ordered PbGe0.5Si0.5O3 (R-3, No. 148) by r²SCAN+rVV10 => V/N 14.6 A^3/atom
disodium dithionate (Na2S2O6) (P2_1/c, No. 14) by PBE => V/N 18.3 A^3/atom
Mg3Hf2Ta2S8 (P2/m, No. 10) by PBEsol => V/N 17.2 A^3/atom
C2H4N3S2Br (P-1, No. 2) by r²SCAN+D4 => V/N 13.9 A^3/atom
RbFe2Cl2F5 (I4/mmm, No. 139) by r2SCAN => V/N 17.8 A^3/atom
MnPdTe (P4/nmm, No. 129) by r²SCAN+rVV10 => V/N 19.5 A^3/atom
MnFeGe2 (P2_1, No. 4) by r2SCAN => V/N 13.6 A^3/atom
Ti4VS5 (P-6m2, No. 187) by r2SCAN => V/N 14.8 A^3/atom
Ba2ZnF6 (I4/mmm) by r2SCAN => V/N 15.1 A^3/atom
PbO (Fm-3m) by r2SCAN => V/N 17.7 A^3/atom; vs expt.: PbO (P4/nmm): volume 19.67 Å³/atom (182 K, diffraction)
sodium nitrite (NaNO2) (Imm2, No. 44) by r2SCAN => V/N 12.9 A^3/atom; vs expt.: volume 13.92 Å³/atom (diffraction)
LaPS (P2_1/m, No. 11) by r²SCAN+rVV10 => V/N 23.1 A^3/atom
CrSbO3 (Pnma, No. 62) by r²SCAN+U => V/N 11.4 A^3/atom
dysprosium metaborate (DyB3O6) (C2/c, No. 15) by r²SCAN+rVV10 => V/N 9.4 A^3/atom
CsMnReCl7 (P3m1) by r²SCAN+U => V/N 28.1 A^3/atom
AlTiTaO6 (P42nm) by r²SCAN+U => V/N 10.3 A^3/atom